{"formula": "ilmenite-type CaSnO3", "xc": "DFT (PBE)", "B0 [GPa]": 121, "experiment": "CaSnO3 (Pnma): bulk modulus 162.6 GPa (single crystal, single-crystal X-ray diffraction under pressure)"}